Computed values

Task: estimate the HSE06@PBE result for Pb2TeSe5 in C2/c.
Answer: calculated Eg 0.55 eV

Q: What does PBEsol give for ScGaAl2O6 (scandium gallium aluminum oxide) in R3?
A: The calculated Eg is 4.60 eV.

Q: What does HSE06 give for Pb2SbI in P3m1?
A: The calculated Eg is 0.55 eV.

Task: estimate the vdW-DF-cx result for Sc2F3Br3 in R3.
Answer: volume per atom 22.1 A^3/atom

Q: What does MACE-MPA-0 (machine-learned potential) give for Y2AlGaO6 in R3?
A: The volume per atom is 12.1 A^3/atom.

Measurements on unstrained LaFe4P12 (Im-3) find a volume of 14.13 Å³/atom (diffraction).
Q: What does MACE-MPA-0 (machine-learned potential) give for LaFe4P12 in Im-3 (+0.75% biaxial strain in the (001) plane)?
A: The volume per atom is 14.3 A^3/atom.

Q: What does r2SCAN+D3(BJ)-ATM give for Al2NP in R3m (+1.6% uniaxial strain along [1-100]) (remark: without LO-TO splitting)?
A: The highest phonon wavenumber at q = 0 (without LO–TO splitting) is 663 cm-1.

Task: estimate the PBE+U+D3 result for AuCu3OS in R3m (remark: doubtful: it relaxed to a cell whose proportions differ from the given one's by over 8%).
Answer: volume per atom 17.3 A^3/atom

Q: What does PBEsol give for HfW2N3 (hafnium tungsten nitride) in P-3m1?
A: The density of electronic states g(E) within roughly 0.2 eV on either side of the Fermi level is 0.388 states/eV per atom.

Q: What does revPBE give for Ti8Mo4CN3 in P-3m1 (at 12 GPa)?
A: The density of electronic states g(E) within roughly 0.4 eV on either side of the Fermi level is 0.835 states/eV per atom.

Task: estimate the PBE result for TaSbSe5 in I4mm.
Answer: E_form 0.04 eV/atom

Q: What does PBE give for ordered MgS0.5Se0.5 in P-4m2 (+3.6% biaxial strain in the (001) plane)?
A: The lowest ω_opt(Γ) (< 0 if imaginary) is 111.6 cm-1, the relative permittivity εr (electronic contribution, averaged over directions) is 4.385, the long-wavelength index of refraction (isotropic average) is 2.094 and the Δn (ne − no) is -0.010.

Task: estimate the LDA result for ordered W0.5Mo0.5 in Cmme.
Answer: polycrystalline shear wave velocity 3.077 km/s and Debye temperature (elastic) 412.6 K

Q: What does PBE give for MgCdZnS3 (magnesium cadmium zinc sulfide) in P3m1?
A: The average electron effective mass is 0.25 m0.

Task: estimate the PET-MAD-S 1.6 (machine-learned potential) result for TaWCN in R3m.
Answer: bulk elastic modulus 286 GPa

Q: What does r²SCAN give for SnPb2Si3Ge6 in P31m (-0.8% biaxial strain in the (0001) plane)?
A: The strain perpendicular to the (0001) plane is 0.241 %.

Q: What does PBE+D4 give for AlPN2 in Amm2 (on the lattice of AlBN2)?
A: The density of electronic states g(E) within roughly 0.4 eV on either side of the Fermi level is 0.289 states/eV per atom.

In experiments on ZnS (8-layer polytype, P63mc), the volume is 19.71 Å³/atom (diffraction).
Q: What does PET-MAD-S 1.6 (machine-learned potential) give for zinc monosulfide in P6422?
A: The volume per atom is 17.7 A^3/atom.

Task: estimate the SevenNet-l3i5 (machine-learned potential) result for In3Ga2As2Sb3 in Cm (remark: without LO-TO splitting).
Answer: highest phonon wavenumber at q = 0 (without LO–TO splitting) 207 cm-1

Task: estimate the HSE06 result for a nanosheet of scandium sesquitelluride (+1% uniaxial strain along a shortest lattice vector).
Answer: VBM depth below vacuum 5.77 eV

Q: What does PET-OMat-S (machine-learned potential) give for Sn2NCl in P-4m2?
A: The E_form is -0.12 eV/atom.

Q: What does MACE-MPA-0 (machine-learned potential) give for the Pd-Ag-Co-In compound Pd3AgCoIn in P3m1?
A: The E_form is -0.11 eV/atom.

Measurements on LuCo4B (P6/mmm) find a saturation moment per atom of 0.357 μB.
Task: estimate the LDA result for LuCo4B (lutetium cobalt boride) in P6/mmm.
Answer: net magnetization 0.50 μ_B/atom

In experiments on unstrained Se (P3221), the volume is 27.10 Å³/atom (diffraction).
Q: What does LDA give for gray elemental selenium (-1% uniaxial strain along [11-20]) (remark: doubtful: it relaxed to a cell whose proportions differ from the given one's by over 8%)?
A: The volume per atom is 22.8 A^3/atom.